First-principles data

Formula & Space group & Case & Functional & Remark & Result & expt. \\
\hline
cubic perovskite magnesium titanate & - & - & PBE & - & VRH Poisson's ratio 0.294; polycrystalline longitudinal sound velocity 9.137 km/s; polycrystalline shear wave velocity 4.933 km/s; Debye temperature (elastic) 730.8 K & MgTiO3 (R-3): Debye temperature 687 K (from elastic constants, from the density and sound velocities measured by Liebermann); MgTiO3 (ilmenite structure, R-3): longitudinal speed of sound 8.38 km/s (polycrystal), transverse speed of sound 4.49 km/s (polycrystal) \\
hawleyite (cadmium sulfide) & - & - & r²SCAN & - & VRH Poisson's ratio 0.373; polycrystalline longitudinal sound velocity 4.214 km/s; polycrystalline shear wave velocity 1.898 km/s; Debye temperature (elastic) 217.0 K & CdS (P63mc): Poisson's ratio 0.38, transverse speed of sound 1.8 km/s (300 K), Debye temperature 216 K (calorimetric, low-temperature limit, T = 0; Mn impurity present); CdS (hexagonal, point group 6mm, P63mc): longitudinal speed of sound 4500 m/s (single crystal, extensional mode) \\
cubic cadmium selenide & F-43m, No. 216 & - & PBE+D4 & - & VRH Poisson's ratio 0.374; polycrystalline longitudinal sound velocity 3.546 km/s; polycrystalline shear wave velocity 1.590 km/s; Debye temperature (elastic) 174.0 K & CdSe (P63mc): Poisson's ratio 0.37, longitudinal speed of sound 3.86 km/s (300 K), transverse speed of sound 1.54 km/s (single crystal, 300 K, piezoelectrically active shear mode), Debye temperature 181 K \\
CsCl-type LiAg & - & - & PBE & - & VRH Poisson's ratio 0.362 & - \\
cubic KNaGeF6 & F-43m, No. 216 & - & PBE & - & VRH Poisson's ratio 0.282; polycrystalline longitudinal sound velocity 4.356 km/s; polycrystalline shear wave velocity 2.401 km/s; Debye temperature (elastic) 317.3 K & - \\
cubic ordered Hf0.75Zr0.25N & Pm-3m, No. 221 & - & PBEsol & - & VRH Poisson's ratio 0.252; polycrystalline longitudinal sound velocity 6.449 km/s; polycrystalline shear wave velocity 3.712 km/s; Debye temperature (elastic) 544.8 K & - \\
cubic SrPbTi2O6 & Fm-3m, No. 225 & - & PBEsol & - & VRH Poisson's ratio 0.260; polycrystalline longitudinal sound velocity 6.996 km/s; polycrystalline shear wave velocity 3.983 km/s; Debye temperature (elastic) 576.8 K & - \\
C & Fd-3m & - & LDA & - & VRH Poisson's ratio 0.081; empirically estimated Vickers hardness 82.29 GPa; polycrystalline longitudinal sound velocity 18.17 km/s; polycrystalline shear wave velocity 12.27 km/s; Debye temperature (elastic) 2257 K & Poisson's ratio 0.07 (diamond, indenter), hardness 8000 kgf/mm² (diamond), longitudinal speed of sound 18000 m/s (diamond), transverse speed of sound 12.35 km/s (295 K, Voigt-Reuss-Hill average of measured elastic constants), Debye temperature 1860 K (diamond, approximate) \\
macedonite (lead titanate) & - & - & PBEsol & doubtful & VRH Poisson's ratio 0.258; polycrystalline longitudinal sound velocity 4.235 km/s & Poisson's ratio 0.2 (perovskite, ceramic, approximate) \\
bcc lithium & - & started as bcc & PW91 & - & VRH Poisson's ratio 0.358 & Poisson's ratio 0.3734 (298 K, quasi-isotropic) \\
Cs3Bi & Fm-3m & on the lattice of Rb3Bi & PBEsol & - & VRH Poisson's ratio 0.319 & - \\
α-tin & - & - & PBEsol & - & VRH Poisson's ratio 0.275; empirically estimated Vickers hardness 3.346 GPa; polycrystalline longitudinal sound velocity 3.559 km/s; polycrystalline shear wave velocity 1.981 km/s; Debye temperature (elastic) 201.0 K & Debye temperature 210 K (gray); Sn (I41/amd): Poisson's ratio 0.36, transverse speed of sound 1.67 km/s (298 K); Sn (body-centred tetragonal, I41/amd): Knoop hardness 7 kgf/mm², or 0.069 GPa; Sn (phase not stated): longitudinal speed of sound 3.32 km/s (bulk (plate) velocity) \\